TiSnTaSe6 (P3m1), +2% biaxial strain in the (10-10) plane by r2SCAN+D3(BJ) => c-axis length 18.87 Å, density 6.266 g/cm³, ⟨d_NN⟩ 2.610 Å, distance from tantalum to the closest atom in its first coordination shell 2.614 Å, longest Ta bond length in the first coordination shell 2.631 Å, strain along the (10-10) plane normal -0.653 %
AlHg₂LiSe₄ (I-4), +3% biaxial strain in the (110) plane by DFT (r2SCAN) => c-axis length 12.27 Å, density 5.780 g/cm³, ⟨d_NN⟩ 2.506 Å, distance from selenium to the closest atom in its first coordination shell 2.410 Å, longest Se bond length in the first coordination shell 2.736 Å, strain along the (110) plane normal -2.115 %
rutile iridium oxide, +1% uniaxial strain along [100] by DFT (r2SCAN) => c-axis length 3.160 Å, density 11.68 g/cm³, ⟨d_NN⟩ 1.960 Å, distance from oxygen to the closest atom in its first coordination shell 1.960 Å, longest O bond length in the first coordination shell 1.994 Å, average transverse strain -0.429 % [experiment: unstrained IrO2 (rutile, P42/mnm): a = 4.49, c = 3.14 Å; unstrained IrO2 (tetragonal, P42/mnm): density = 11.7 g/cm³ (298 K)]
AlGaN₂ (P4/mmm), -1% biaxial strain in the (100) plane by DFT (r2SCAN) => c-axis length 4.098 Å, density 5.948 g/cm³, ⟨d_NN⟩ 2.049 Å, distance from nitrogen to the closest atom in its first coordination shell 2.049 Å, longest N bond length in the first coordination shell 2.061 Å, strain along the (100) plane normal 0.370 %
In4NPAs2 (P3m1), +3% biaxial strain in the (10-10) plane by DFT (r2SCAN) => c-axis length 13.87 Å, density 5.386 g/cm³, ⟨d_NN⟩ 2.448 Å, distance from indium to the closest atom in its first coordination shell 2.188 Å, longest In bond length in the first coordination shell 2.712 Å, strain along the (10-10) plane normal -2.463 %
GaZn₂Ca₃ (P4/mmm), +0.5% biaxial strain in the (100) plane by DFT (r2SCAN) => c-axis length 11.15 Å, density 3.625 g/cm³, ⟨d_NN⟩ 3.163 Å, distance from gallium to the closest atom in its first coordination shell 3.169 Å, longest Ga bond length in the first coordination shell 3.169 Å, strain along the (100) plane normal -0.387 %
CrRbS₂ (R3m), +2% biaxial strain in the (10-10) plane by hybrid DFT (HSE06) => c-axis length 22.76 Å, density 3.760 g/cm³, ⟨d_NN⟩ 2.660 Å, distance from sulfur to the closest atom in its first coordination shell 2.453 Å, longest S bond length in the first coordination shell 2.484 Å, strain along the (10-10) plane normal -1.055 %
tetragonal PbTiO3 (P4mm), +1.5% biaxial strain in the (110) plane by DFT (r2SCAN) (remark: doubtful: two programs disagree under PBEsol) => c-axis length 4.422 Å [experiment: unstrained PbTiO3 (tetragonal perovskite, P4mm): a = 3.902, c = 4.156 Å (single crystal, 298 K, neutron diffraction)]
SnLa₂SrO₆ (R3), at 4 GPa by DFT (r2SCAN) (remark: doubtful: two programs disagree under PBEsol) => c-axis length 14.60 Å
CsIF₂ (P6₃/mmc) by hybrid DFT (HSE06) (remark: doubtful: two programs disagree under PBEsol) => c-axis length 12.86 Å
CuBS2 (I-42d), +0.75% biaxial strain in the (100) plane by DFT (r2SCAN) => c-axis length 9.111 Å, density 4.058 g/cm³, ⟨d_NN⟩ 2.031 Å, distance from copper to the closest atom in its first coordination shell 2.265 Å, longest Cu bond length in the first coordination shell 2.267 Å, strain along the (100) plane normal -0.719 % [experiment: unstrained CuBS2 (I-42d): a = 5.044, c = 8.947 Å (powder X-ray diffraction)]
PtPdH₆ (R-3), +1.6% biaxial strain in the (10-10) plane by DFT (r2SCAN) => c-axis length 11.71 Å, density 7.329 g/cm³, ⟨d_NN⟩ 1.682 Å, distance from palladium to the closest atom in its first coordination shell 1.719 Å, longest Pd bond length in the first coordination shell 1.727 Å, strain along the (10-10) plane normal -1.100 %
magnesium cyanamide (MgCN₂) (R-3m), +1% biaxial strain in the (11-20) plane by hybrid DFT (HSE06) => c-axis length 14.24 Å, density 2.421 g/cm³, ⟨d_NN⟩ 1.469 Å, distance from magnesium to the closest atom in its first coordination shell 2.206 Å, longest Mg bond length in the first coordination shell 2.228 Å, strain along the (11-20) plane normal -0.661 % [experiment: unstrained MgCN2 (R-3m): a = 3.273, c = 14.128 Å (powder X-ray diffraction)]
SnRh₃ (I4/mmm), -1% biaxial strain in the (100) plane by DFT (r2SCAN) => c-axis length 7.517 Å, density 11.85 g/cm³, ⟨d_NN⟩ 2.724 Å, distance from tin to the closest atom in its first coordination shell 2.723 Å, longest Sn bond length in the first coordination shell 2.823 Å, strain along the (100) plane normal 1.133 %
ZrHfGe₂O₈ (I-4m2), -1.5% biaxial strain in the (100) plane by DFT (r2SCAN) => c-axis length 6.173 Å, density 6.563 g/cm³, ⟨d_NN⟩ 1.790 Å, distance from zirconium to the closest atom in its first coordination shell 2.092 Å, longest Zr bond length in the first coordination shell 2.297 Å, strain along the (100) plane normal 0.921 %
CaHgI2 (R-3m), +3% biaxial strain in the (11-20) plane by DFT (r2SCAN) => c-axis length 30.94 Å, density 4.504 g/cm³, ⟨d_NN⟩ 3.420 Å, distance from calcium to the closest atom in its first coordination shell 3.142 Å, longest Ca bond length in the first coordination shell 3.175 Å, strain along the (11-20) plane normal -0.972 %
TlAgGeF₆ (P312), -1.5% biaxial strain in the (0001) plane by DFT (r2SCAN) (remark: doubtful: two programs disagree under PBEsol) => c-axis length 5.500 Å
RbMg4P2As (P4/mmm), +2.4% uniaxial strain along [100] by hybrid DFT (HSE06) => c-axis length 10.41 Å, density 2.587 g/cm³, ⟨d_NN⟩ 2.731 Å, distance from arsenic to the closest atom in its first coordination shell 2.770 Å, longest As bond length in the first coordination shell 2.797 Å, average transverse strain -0.331 %
AlOsMn (P4/nmm), -2% uniaxial strain along [100] by DFT (r2SCAN) => c-axis length 9.458 Å, density 12.11 g/cm³, ⟨d_NN⟩ 2.493 Å, distance from aluminum to the closest atom in its first coordination shell 2.484 Å, longest Al bond length in the first coordination shell 2.843 Å, average transverse strain 0.684 %
GaRu₂Hf₃ (P4/mmm) by DFT (r2SCAN) (remark: doubtful) => c-axis length 9.785 Å
FeZnP₂O₇ (P1) by DFT-PBEsol (remark: doubtful) => c-axis length 5.680 Å
hexagonal GaInO₃ (P6₃/mmc), -0.75% uniaxial strain along [11-20] by DFT (r2SCAN) => c-axis length 12.07 Å, density 6.729 g/cm³, ⟨d_NN⟩ 1.985 Å, distance from indium to the closest atom in its first coordination shell 2.183 Å, longest In bond length in the first coordination shell 2.192 Å, average transverse strain 0.258 % [experiment: unstrained GaInO3 (P63/mmc): a = 3.31, c = 12.039 Å (database record of J. Inorg. Nucl. Chem. 30)]
Hf₂YN₃ (I4/mmm) by DFT (r2SCAN) (remark: doubtful) => c-axis length 13.85 Å
TiNbZn2 (P4/mmm), -2% uniaxial strain along [100] by DFT (r2SCAN) => c-axis length 3.937 Å, density 7.331 g/cm³, ⟨d_NN⟩ 2.771 Å, distance from titanium to the closest atom in its first coordination shell 2.771 Å, longest Ti bond length in the first coordination shell 2.808 Å, average transverse strain 0.720 %
tantalum tetrafluoride (TaF₄) (I4/mmm) by r2SCAN+D3(BJ) (remark: doubtful) => c-axis length 7.885 Å
Ni₂ZrP₂ (I4/mmm), -0.5% biaxial strain in the (100) plane by DFT (r2SCAN) => c-axis length 9.411 Å, density 7.012 g/cm³, ⟨d_NN⟩ 2.341 Å, distance from nickel to the closest atom in its first coordination shell 2.216 Å, longest Ni bond length in the first coordination shell 2.226 Å, strain along the (100) plane normal 0.383 %
SnZnAu₂La (F222) by DFT-PBEsol => c-axis length 12.07 Å, density 10.87 g/cm³, ⟨d_NN⟩ 2.815 Å, average nearest-neighbor distance around Sn (CN = 4) 2.713 Å
AlCuMg₂Se₄ (I-42m), -1.5% biaxial strain in the (100) plane by hybrid DFT (HSE06) => c-axis length 11.32 Å, density 3.957 g/cm³, ⟨d_NN⟩ 2.446 Å, distance from selenium to the closest atom in its first coordination shell 2.396 Å, longest Se bond length in the first coordination shell 2.553 Å, strain along the (100) plane normal 1.914 %
Na₃TeO₃F₃ (R3) by DFT (r2SCAN) (remark: doubtful: two programs disagree under PBEsol) => c-axis length 14.39 Å
SrBaTe₂ (R-3m), +1.5% uniaxial strain along [11-20] by DFT (r2SCAN) => c-axis length 23.74 Å, density 4.856 g/cm³, ⟨d_NN⟩ 3.409 Å, distance from barium to the closest atom in its first coordination shell 3.500 Å, longest Ba bond length in the first coordination shell 3.514 Å, average transverse strain -0.425 %
10H-zinc sulfide, -1.5% biaxial strain in the (11-20) plane by DFT (r2SCAN) => c-axis length 30.67 Å, density 4.207 g/cm³, ⟨d_NN⟩ 2.315 Å, distance from sulfur to the closest atom in its first coordination shell 2.314 Å, longest S bond length in the first coordination shell 2.327 Å, strain along the (11-20) plane normal 1.292 % [experiment: unstrained ZnS (phase not stated): density = 4.08 g/cm³ (CVD material); unstrained ZnS (wurtzite 10H, P63mc): a = 3.824, c = 31.2 Å]
1T-PtS2 (P-3m1), -3% biaxial strain in the (10-10) plane by HSE06+D3 => c-axis length 5.017 Å, density 8.081 g/cm³, ⟨d_NN⟩ 2.356 Å, distance from sulfur to the closest atom in its first coordination shell 2.356 Å, longest S bond length in the first coordination shell 2.375 Å [experiment: unstrained PtS2 (CdI2 type (C6), P-3m1): a = 3.54, c = 5.02 Å; unstrained PtS2 (P-3m1): density = 7.85 g/cm³ (300 K)]